Crystal & Space group & Case & Method & Remark & Theoretical bandgap energy [eV] & measured \\
\hline
PtRu$_{2}$Nb & C2/m, no. 12 & - & HSE03 & - & 0.00 & - \\
Mo3Cu & Cmmm & - & mBEEF & - & 0.00 & - \\
GaNbHfC & P-3m1, no. 164 & - & PBEsol+DMFT & - & 0.00 & - \\
CdCaPH & P6$_{3}$mc, no. 186 & - & HSE06 & - & 1.87 & - \\
TaCuO$_{3}$ & R-3c, no. 167 & - & HSE06 & - & 2.20 & band gap 2.23 eV (powder, diffuse reflectance) \\
ordered Zn$_{0.5}$Cd$_{0.5}$At$_{2}$ & P222$_{1}$, no. 17 & sheared by +3.6% between the [010] and [001] axes & optB86b-vdW & - & 1.70 & - \\
3R-MoSe2 & R3m & -3% uniaxial strain along [11-20], other dimensions held & HSE06+D3 & - & 1.48 & MoSe2 (3-layer polytype, R3m): optical gap 1.51 eV (nanostructure, 2 layers, photoluminescence) \\
Hg$_{3}$CdMgSe$_{5}$ & R3m, no. 160 & - & r2SCAN & doubtful: the gap is so narrow that the bands may be crossed or inverted & 0.09 & - \\
AuCo$_{2}$Fe$_{2}$Ti & Imm2, no. 44 & +1% (001) biaxial strain & MVS & doubtful & 0.00 & - \\
AuCsF$_{6}$ & R-3, no. 148 & - & HSE06 & - & 4.59 & - \\
B2 AlNi & Pm-3m, no. 221 & - & vdW-DF3-opt2 & - & 0.00 & band gap 0 eV (CsCl structure, metallic, no gap) \\
CoMgGe & P4/nmm, no. 129 & (001)-plane biaxial strain: +1.5%, cell clamped out of plane & HISS & - & 0.00 & - \\
AlCu$_{2}$BSe$_{4}$ & I-4, no. 82 & -3% [001] uniaxial strain & GW (G0W0@r²SCAN) & - & 2.16 & - \\
Ag2ZnGeSe2Te2 & C2 & - & HISS & - & 1.00 & - \\
AgCuScY & F-43m, no. 216 & lattice parameters set to YScAuAg values & HSE06 & - & 0.00 & - \\
ordered Mg$_{0.75}$Zn$_{0.25}$O & Cmmm, no. 65 & +2% (001) biaxial strain & r2SCAN & - & 3.91 & - \\
ZnHgMg$_{2}$Te$_{4}$ & R3m, no. 160 & - & LDA & - & 0.53 & - \\
ZrSrP$_{2}$O$_{8}$ & C2/m, no. 12 & - & HSE06 & - & 5.93 & - \\
scheelite-type ScVO4 & I41/a & +2% biaxial strain in the (110) plane, other dimensions held & TASK & - & 3.05 & unstrained ScVO4 (I41/amd): optical gap 3.49 eV (77 K, lowest band of the luminescence excitation spectrum) \\
ZnCdCa$_{2}$Se$_{4}$ & Amm2, no. 38 & - & PBEsol+SOC & - & 1.33 & - \\
2H-SnS2 & P-3m1 & +1.5% shear strain between [0001] and [11-20] & rVV10 & - & 0.98 & unstrained SnS2 (CdI2 type, berndtite, P-3m1): band gap 2.2 eV \\
ZrLuYP$_{3}$ & Cmcm, no. 63 & - & LDA & - & 0.00 & - \\
TiRhPt & P63/mmc & - & HSE12s & - & 0.00 & - \\
Na2CaSbH & P4/mmm & - & SCAN & - & 0.88 & - \\
LaHfBiO6 & P312 & - & PBEsol & - & 1.89 & - \\
Zn$_{2}$Pb$_{4}$Se$_{3}$Te$_{3}$ & Cm, no. 8 & lattice parameters set to Pb$_{4}$Cd$_{2}$Se$_{3}$Te$_{3}$ values & HSE06 & - & 0.82 & - \\
HgAu$_{2}$SiSSe$_{3}$ & Cm, no. 8 & - & MN15-L & - & 0.97 & - \\
Na$_{2}$MnSnS$_{4}$ & I$\bar{4}$, no. 82 & same cell size and shape as Na$_{2}$MnSnSe$_{4}$ & HSE12 & - & 2.97 & unstrained NaSn0.5Mn0.5S2 (alloy, trigonal, R-3m): band gap 0.7 eV \\
BaSbAs & Cmmm, no. 65 & under 4.5 GPa pressure & LDA & - & 0.00 & - \\
PbTa$_{2}$ & I4/mmm, no. 139 & (110)-plane biaxial strain: -3.6%, cell clamped out of plane & r2SCAN & - & 0.00 & - \\
CaCdAsCl & R-3m & on the lattice of CaZnAsCl & HSE06+D3(BJ) & - & 2.23 & - \\
ordered Cd$_{0.5}$Zn$_{0.5}$Se & Pmc2$_{1}$, no. 26 & - & GW (G0W0@r²SCAN) & - & 1.97 & Cd0.5Zn0.5Se (alloy, F-43m): band gap 2.1 eV (experimental value quoted from Adachi's 2009 compilation) \\